{"compound": "BaCdF4", "space_group": "R-3m", "method": "revPBE+D3(BJ)", "shear modulus (Hill average) [GPa]": 11.27, "Young's modulus (Hill average) [GPa]": 31.98, "elastic constant C11 [GPa]": 72.87, "elastic constant C12 [GPa]": 65.50, "elastic constant C13 [GPa]": 53.38}
{"compound": "WFe2Al", "space_group": "Fm-3m", "method": "MACE-MPA-0 (machine-learned potential)", "remark": "not the ground state", "shear modulus (Hill average) [GPa]": 105.4, "Young's modulus (Hill average) [GPa]": 275.8, "elastic constant C11 [GPa]": 334.0, "elastic constant C12 [GPa]": 193.6, "elastic constant C44 [GPa]": 138.4, "Poisson's ratio (Hill average)": 0.309}
{"compound": "cubic barium chloride", "space_group": "Fm-3m", "method": "PBE+D3(BJ)", "shear modulus (Hill average) [GPa]": 12.21, "Young's modulus (Hill average) [GPa]": 32.53, "energy relative to the Pnma structure [meV/atom]": 3.96, "Poisson's ratio (Hill average)": 0.332, "longitudinal speed of sound in a polycrystal [km/s]": 3.699}
{"compound": "α-tin monoxide", "method": "optB88-vdW", "shear modulus (Hill average) [GPa]": 21.56, "Young's modulus (Hill average) [GPa]": 54.29, "elastic constant C11 [GPa]": 86.29, "elastic constant C12 [GPa]": 76.94, "elastic constant C13 [GPa]": 16.52}
{"compound": "zincite (zinc oxide)", "method": "PET-MAD-S 1.6 (machine-learned potential)", "shear modulus (Hill average) [GPa]": 41.10, "Young's modulus (Hill average) [GPa]": 112.9, "elastic constant C11 [GPa]": 206.8, "elastic constant C12 [GPa]": 129.0, "elastic constant C13 [GPa]": 111.1, "elastic constant C33 [GPa]": 219.4, "expt.": "shear modulus 46.8 GPa (zincite, single crystal, 298 K), Young's modulus 127 GPa (ceramic, 298 K, extrapolated to zero porosity), C11 207 GPa (300 K), C12 121.1 GPa (single crystal), C13 105.1 GPa (zincite, single crystal, 298 K), C33 211 GPa"}
{"compound": "Hf₂GaAl", "space_group": "Cmmm", "method": "PET-OMAD-S (machine-learned potential)", "shear modulus (Hill average) [GPa]": 64.50, "Young's modulus (Hill average) [GPa]": 163.9, "Poisson's ratio (Hill average)": 0.270, "longitudinal speed of sound in a polycrystal [km/s]": 4.439, "transverse speed of sound in a polycrystal [km/s]": 2.490, "elastic Debye temperature [K]": 314.2}
{"compound": "wurtzite AlAs", "space_group": "P63mc", "method": "PBEsol", "shear modulus (Hill average) [GPa]": 37.99, "Young's modulus (Hill average) [GPa]": 96.97, "elastic constant C11 [GPa]": 128.2, "elastic constant C12 [GPa]": 50.65, "elastic constant C13 [GPa]": 36.43, "expt.": "AlAs (F-43m): shear modulus 44 GPa, Young's modulus 116 GPa"}
{"compound": "alpha-germanium", "method": "PET-MAD-S 1.6 (machine-learned potential)", "shear modulus (Hill average) [GPa]": 35.91, "Young's modulus (Hill average) [GPa]": 89.77, "elastic constant C11 [GPa]": 95.18, "elastic constant C12 [GPa]": 42.14, "elastic constant C44 [GPa]": 43.99, "Poisson's ratio (Hill average)": 0.250, "expt.": "shear modulus 54.8 GPa, Young's modulus 130.3 GPa (cubic, 298 K), C11 124 GPa (diamond, 298 K, ultrasound), C12 48 GPa (cubic, single crystal, 298 K), C44 66.7 GPa (cubic, single crystal), Poisson's ratio 0.28"}
{"compound": "Pb₄SSe₃", "space_group": "Pmmm", "method": "PBE", "shear modulus (Hill average) [GPa]": 27.91, "Young's modulus (Hill average) [GPa]": 70.22}
{"compound": "rock-salt indium antimonide", "space_group": "Fm-3m", "method": "SevenNet-l3i5 (machine-learned potential)", "shear modulus (Hill average) [GPa]": 14.37, "Young's modulus (Hill average) [GPa]": 39.28, "elastic constant C11 [GPa]": 93.04, "elastic constant C12 [GPa]": 26.91, "elastic constant C44 [GPa]": 7.59, "expt.": "InSb (F-43m): shear modulus 22.1 GPa (isotropic average of measured elastic constants); InSb (zincblende, F-43m): Young's modulus 61.9 GPa (isotropic polycrystal average)"}
{"compound": "Mn₆OsPtN₂", "space_group": "P4/mmm", "method": "PET-OMat-S (machine-learned potential)", "shear modulus (Hill average) [GPa]": 78.23, "Young's modulus (Hill average) [GPa]": 195.6, "elastic constant C11 [GPa]": 219.9, "elastic constant C12 [GPa]": 41.88, "elastic constant C13 [GPa]": 91.28, "elastic constant C33 [GPa]": 334.2}
{"compound": "GeSn₅N₈", "space_group": "I-4", "method": "PET-OMat-S (machine-learned potential)", "shear modulus (Hill average) [GPa]": 44.87, "Young's modulus (Hill average) [GPa]": 115.6, "elastic constant C11 [GPa]": 116.8, "elastic constant C12 [GPa]": 85.55, "elastic constant C13 [GPa]": 73.20, "elastic constant C33 [GPa]": 121.4}
{"compound": "LuSc₃O₆", "space_group": "R3", "method": "MACE-MPA-0 (machine-learned potential)", "shear modulus (Hill average) [GPa]": 82.17, "Young's modulus (Hill average) [GPa]": 211.2, "elastic constant C11 [GPa]": 296.6, "elastic constant C12 [GPa]": 135.9, "elastic constant C13 [GPa]": 97.69, "elastic constant C33 [GPa]": 235.6}
{"compound": "PbSi", "space_group": "F-43m", "method": "PET-OMat-S (machine-learned potential)", "shear modulus (Hill average) [GPa]": 27.62, "Young's modulus (Hill average) [GPa]": 67.34, "elastic constant C11 [GPa]": 66.50, "elastic constant C12 [GPa]": 26.68, "elastic constant C44 [GPa]": 34.39}
{"compound": "MgZnAl₄O₈", "space_group": "F-43m", "method": "PBE", "shear modulus (Hill average) [GPa]": 99.64, "Young's modulus (Hill average) [GPa]": 253.5, "elastic constant C11 [GPa]": 266.1, "elastic constant C12 [GPa]": 145.1, "elastic constant C44 [GPa]": 139.2}
{"compound": "CuCo₂", "space_group": "P-6m2", "method": "MACE-MPA-0 (machine-learned potential)", "shear modulus (Hill average) [GPa]": 71.15, "Young's modulus (Hill average) [GPa]": 187.1, "elastic constant C11 [GPa]": 290.6, "elastic constant C12 [GPa]": 153.3, "elastic constant C13 [GPa]": 81.14, "elastic constant C33 [GPa]": 308.6}
{"compound": "HgSiNAs", "space_group": "P3m1", "method": "MACE-MPA-0 (machine-learned potential)", "shear modulus (Hill average) [GPa]": 17.26, "Young's modulus (Hill average) [GPa]": 48.56, "elastic constant C11 [GPa]": 137.2, "elastic constant C12 [GPa]": 65.63, "elastic constant C13 [GPa]": 51.71, "elastic constant C33 [GPa]": 166.1}
{"compound": "LiYS₂", "space_group": "R-3m", "method": "PET-OMat-S (machine-learned potential)", "shear modulus (Hill average) [GPa]": 27.31, "Young's modulus (Hill average) [GPa]": 68.91, "elastic constant C11 [GPa]": 112.5, "elastic constant C12 [GPa]": 31.61, "elastic constant C13 [GPa]": 21.60, "elastic constant C33 [GPa]": 71.50}
{"compound": "MoSi₂C₃", "space_group": "P3m1", "method": "PET-OMat-S (machine-learned potential)", "shear modulus (Hill average) [GPa]": 94.24, "Young's modulus (Hill average) [GPa]": 245.2, "elastic constant C11 [GPa]": 350.4, "elastic constant C12 [GPa]": 145.3, "elastic constant C13 [GPa]": 104.1, "elastic constant C33 [GPa]": 442.6}
{"compound": "Mg₃CdZn₄S₈", "space_group": "Pm", "method": "MACE-MPA-0 (machine-learned potential)", "shear modulus (Hill average) [GPa]": 23.02, "Young's modulus (Hill average) [GPa]": 61.31, "Poisson's ratio (Hill average)": 0.332, "longitudinal speed of sound in a polycrystal [km/s]": 5.249, "transverse speed of sound in a polycrystal [km/s]": 2.636, "elastic Debye temperature [K]": 314.0}
{"compound": "MnFe₆Pt₂Ni", "space_group": "P4mm", "method": "PET-OMat-S (machine-learned potential)", "shear modulus (Hill average) [GPa]": 62.77, "Young's modulus (Hill average) [GPa]": 166.9, "elastic constant C11 [GPa]": 305.0, "elastic constant C12 [GPa]": 55.67, "elastic constant C13 [GPa]": 149.4, "elastic constant C33 [GPa]": 169.7}
{"compound": "C₂Ge₅Si₅", "space_group": "Pm", "method": "GFN1-xTB (tight binding)", "remark": "doubtful: it relaxed to a cell whose proportions differ from the given one's by over 8%", "shear modulus (Hill average) [GPa]": 36.74, "Young's modulus (Hill average) [GPa]": 96.22}
{"compound": "YScGaN₃", "space_group": "Cm", "method": "PET-OMat-S (machine-learned potential)", "shear modulus (Hill average) [GPa]": 62.14, "Young's modulus (Hill average) [GPa]": 161.6}
{"compound": "Zr₂N₂O", "space_group": "I4/mmm", "method": "SevenNet-0 (machine-learned potential)", "shear modulus (Hill average) [GPa]": 27.46, "Young's modulus (Hill average) [GPa]": 77.01, "highest zone-centre vibration of the computed cell [cm⁻¹]": 755.2, "Poisson's ratio (Hill average)": 0.403, "longitudinal speed of sound in a polycrystal [km/s]": 6.396, "transverse speed of sound in a polycrystal [km/s]": 2.583}
{"compound": "cubic strontium zirconate", "space_group": "Pm-3m", "system": "at 4.5 GPa", "method": "rVV10", "shear modulus (Hill average) [GPa]": 95.77, "Young's modulus (Hill average) [GPa]": 242.9, "elastic constant C11 [GPa]": 356.4, "elastic constant C12 [GPa]": 83.67, "elastic constant C44 [GPa]": 75.35, "expt.": "SrZrO3 (perovskite, Pnma) at ambient pressure: Young's modulus 170 GPa"}
{"compound": "HfTi5N6", "space_group": "P2/m", "method": "PET-OMat-S (machine-learned potential)", "shear modulus (Hill average) [GPa]": 150.6, "Young's modulus (Hill average) [GPa]": 379.4, "Poisson's ratio (Hill average)": 0.260, "longitudinal speed of sound in a polycrystal [km/s]": 8.173, "transverse speed of sound in a polycrystal [km/s]": 4.657, "elastic Debye temperature [K]": 715.3}
{"compound": "Co₂ZrWO₈", "space_group": "Amm2", "method": "PET-OMat-S (machine-learned potential)", "remark": "not the ground state", "shear modulus (Hill average) [GPa]": 25.03, "Young's modulus (Hill average) [GPa]": 64.16, "Poisson's ratio (Hill average)": 0.282, "longitudinal speed of sound in a polycrystal [km/s]": 3.954, "transverse speed of sound in a polycrystal [km/s]": 2.180, "elastic Debye temperature [K]": 302.4}
{"compound": "NaLiMn₂O₄", "space_group": "P2/m", "method": "MACE-MPA-0 (machine-learned potential)", "shear modulus (Hill average) [GPa]": 59.54, "Young's modulus (Hill average) [GPa]": 150.0, "Poisson's ratio (Hill average)": 0.260, "longitudinal speed of sound in a polycrystal [km/s]": 6.812, "transverse speed of sound in a polycrystal [km/s]": 3.880, "elastic Debye temperature [K]": 582.7}
{"compound": "Li₂CaSi", "space_group": "Pm-3m", "method": "MACE-MPA-0 (machine-learned potential)", "shear modulus (Hill average) [GPa]": 16.43, "Young's modulus (Hill average) [GPa]": 42.11, "highest zone-centre vibration of the computed cell [cm⁻¹]": 451.4, "energy relative to the Fm-3m order [meV/atom]": 226.0, "Poisson's ratio (Hill average)": 0.281, "longitudinal speed of sound in a polycrystal [km/s]": 5.662}
{"compound": "Li5AgCl6", "space_group": "P-3m1", "method": "PET-MAD-S 1.6 (machine-learned potential)", "shear modulus (Hill average) [GPa]": 19.71, "Young's modulus (Hill average) [GPa]": 50.03, "elastic constant C11 [GPa]": 61.15, "elastic constant C12 [GPa]": 21.49, "elastic constant C13 [GPa]": 22.48, "elastic constant C33 [GPa]": 70.19}
{"compound": "Pt₃Zn₃SiSn", "space_group": "Amm2", "method": "PET-OMAD-S (machine-learned potential)", "shear modulus (Hill average) [GPa]": 14.20, "Young's modulus (Hill average) [GPa]": 41.22}
{"compound": "LaYbAl₂O₆", "space_group": "P-3m1", "method": "MACE-MPA-0 (machine-learned potential)", "shear modulus (Hill average) [GPa]": 39.67, "Young's modulus (Hill average) [GPa]": 107.1, "elastic constant C11 [GPa]": 133.9, "elastic constant C12 [GPa]": 92.19, "elastic constant C13 [GPa]": 103.4, "elastic constant C33 [GPa]": 268.4}